Formula  Space group  System  Functional  Remark  Highest-frequency Γ mode without LO–TO splitting [1/cm]  lab value
CuAl3As2Te2  P-4m2  -  PBEsol  without LO-TO splitting  370  -
RhPtAl2  Fm-3m  -  MACE-MPA-0 (machine-learned potential)  without LO-TO splitting  276  -
RuRhAl4  Cmmm  -  PET-OMat-S (machine-learned potential)  without LO-TO splitting  406  -
monoclinic C₂H₆Br₂SSe  P2₁/c, monoclinic  -  r2SCAN+D3(BJ)  without LO-TO splitting  3177  -
Sc3PdNi2  P4/mmm  -  MACE-MPA-0 (machine-learned potential)  without LO-TO splitting  216  -
In5Al2N3Sb4  R3m  -  PET-OMAD-S (machine-learned potential)  without LO-TO splitting  530  -
tetrataenite (FeNi)  -  -  r²SCAN  without LO-TO splitting  306  -
Al4GeSb2Se  I-42m  -  PET-MAD-S 1.6 (machine-learned potential)  without LO-TO splitting  369  -
orthorhombic InHgPdPt  Pmmm, orthorhombic  -  PET-OMAD-S (machine-learned potential)  without LO-TO splitting  167  -
Nb6WPd  I4/mmm  -  SevenNet-0 (machine-learned potential)  without LO-TO splitting  192  -
rhombohedral Co₂Ir₂Ru₃  R3̄m, rhombohedral  -  MACE-MPA-0 (machine-learned potential)  without LO-TO splitting  211  -
orthorhombic Ni₃Pt₂Co₃Fe₈  Amm2, orthorhombic  -  EAM (force field)  without LO-TO splitting  294  -
CaScSb2  I4/mmm  -  r²SCAN  without LO-TO splitting  262  -
cubic ZnRu₂Mo  Fm3̄m, cubic  -  vdW-DF3-opt1  without LO-TO splitting  232  -
tetragonal AgScSi₂  P4/nmm, tetragonal  -  PET-OMat-S (machine-learned potential)  without LO-TO splitting  307  -
trigonal Mg₂SrSb₂O₈  P3̄, trigonal  -  MACE-MPA-0 (machine-learned potential)  without LO-TO splitting  897  -
Na2UO4  I4/mmm  -  r²SCAN  without LO-TO splitting  738  -
Ba3ZnP2O  P4/mmm  -  MACE-MPA-0 (machine-learned potential)  without LO-TO splitting  438  -
orthorhombic GaIr₂YCa  Imm2, orthorhombic  -  HSE06  without LO-TO splitting  232  -
triclinic C₃₄H₂₀F₄O₂  P1̄, triclinic  -  PET-MAD-S 1.6+D3(BJ) (machine-learned potential)  without LO-TO splitting  3234  -
Sr5CaMg4  P4/mmm  -  PET-OMat-S (machine-learned potential)  without LO-TO splitting  163  -
orthorhombic Cl  Cmce, orthorhombic  under 3 GPa pressure  r2SCAN+D3(BJ)  without LO-TO splitting  496  Cl (Cmce) at ambient pressure: highest zone-centre phonon 539 cm⁻¹ (Raman spectroscopy)
LuPo  P63/mmc  -  HSE06  without LO-TO splitting  121  -
trigonal Al₂GaP₃  P3m1, trigonal  -  PBEsol+D3(BJ)  without LO-TO splitting  455  -
orthorhombic Zr₂HfSiO₈  Immm, orthorhombic  -  SevenNet-0+D3(BJ) (machine-learned potential)  without LO-TO splitting  798  -
trigonal Zn₃Al₃Si₂TaO₁₄  P321, trigonal  -  MACE-MPA-0 (machine-learned potential)  without LO-TO splitting  968  -
tetragonal HfCrF₆  I4/mmm, tetragonal  -  SevenNet-0 (machine-learned potential)  without LO-TO splitting  626  -
Ni2CuSn4  R-3m  -  PET-OMat-S (machine-learned potential)  without LO-TO splitting  219  -
monoclinic Mo₁₀W  C2/m, monoclinic  -  PET-OMat-S (machine-learned potential)  without LO-TO splitting  252  -
tetragonal Ni₃FeMn₂  P4/mmm, tetragonal  -  PBEsol  without LO-TO splitting  291  -
Ti8Cr  I4/mmm  -  PET-OMat-S (machine-learned potential)  without LO-TO splitting  240  -
rhombohedral WZrRuN₂  R3m, rhombohedral  -  PET-OMat-S (machine-learned potential)  without LO-TO splitting  584  -